Calculations on D023 MgAg3 (I4/mmm) with r²SCAN yield an atomic volume of 17 Å³ per atom. As measured, MgAg3 (Pm-3m) has a volume of 17.34 Å³/atom (diffraction). Calculations on Mg2IrH6 (Fm-3m) with r²SCAN yield an ω_log (r2SCAN) of 48.5 meV, a defect-free London length λL with the r2SCAN functional of 89 nm, a ξ_clean (r²SCAN) of 1 nm, a Fermi-surface variation of the superconducting energy gap Δ calculated with r2SCAN of 10 % and a r2SCAN-calculated λ × mean-squared phonon energy of 19101 meV². Calculations on AlB2-type BaGa2 (P6/mmm) with phonons alone in PBEsol, at 300 K yield an electron mean free path λ (300 K) of 2.8 nm. Calculations on SrGa2AsH2 (Cm) with DD-RSH-CAM with spin-orbit coupling yield a theoretical Eg^dir − Eg (DD-RSH-CAM) of 0.00 eV.